D022 TaAl3 (I4/mmm): theory against experiment

Volume: lab: 15.75 Å³/atom (293 K, diffraction) | calculated: MS2 15.57 Å³/atom; PBE0 15.66 Å³/atom; r2SCAN 15.64 Å³/atom; PBE 15.94 Å³/atom; HSE06+D3 14.99 Å³/atom; rev-vdW-DF2 15.79 Å³/atom; PET-OMAD-S (machine-learned potential) 15.58 Å³/atom; PBEsol 15.6 Å³/atom; HISS+SOC 15.53 Å³/atom; EAM (force field) 16.84 Å³/atom; vdW-DF-cx 15.8 Å³/atom; LDA 15.24 Å³/atom; HSEsol 15.39 Å³/atom; TPSS 15.7 Å³/atom
Density: lab: 7.02 g/cm³ (298 K); 6.9 g/cm³; 6.74 g/cm³ (tetragonal, theoretical density) | calculated: r2SCAN+rVV10 6.98 g/cm³; PBE 6.804 g/cm³; PBEsol 6.971 g/cm³; LDA 7.135 g/cm³; r2SCAN 6.95 g/cm³
Thermal expansion at 300 K: lab: 11.7 10⁻⁶/K | calculated: PBEsol 8.772 10⁻⁶/K; PET-OMAD-S (machine-learned potential) 13.53 10⁻⁶/K; r2SCAN 8.5 10⁻⁶/K
Resistivity at 300 K: lab: 141.9 μΩ cm | calculated: PBEsol 23.54 μΩ cm; r2SCAN 23.42 μΩ cm
Lattice constant c: lab: 8.56 Å (DO22); 8.536 Å (tetragonal) | calculated: PBEsol 8.502 Å; PBE0 8.526 Å; SCAN 8.47 Å; revPBE+D3 8.415 Å; LDA 8.44 Å; vdW-DF3-opt2 8.533 Å; vdW-DF-cx 8.521 Å; AM05 8.492 Å; HSE06 8.526 Å; r2SCAN+D3 8.46 Å; PBE 8.568 Å; BLYP 8.667 Å; r2SCAN 8.504 Å; revPBE 8.602 Å
Band gap: lab: 0 eV (metallic, no gap) | calculated: PBE 0.00 eV; LDA 0.00 eV; GW (G0W0@PBE) 0.00 eV; HSE06 0.00 eV; optB88-vdW 0.00 eV; OFR2 0.00 eV; LAK 0.00 eV; r2SCAN 0.00 eV; M06-SX 0.00 eV; vdW-DF3-opt2 0.00 eV; HISS+SOC 0.00 eV; PBEsol 0.00 eV; RPBE 0.00 eV; vdW-DF3-opt1 0.00 eV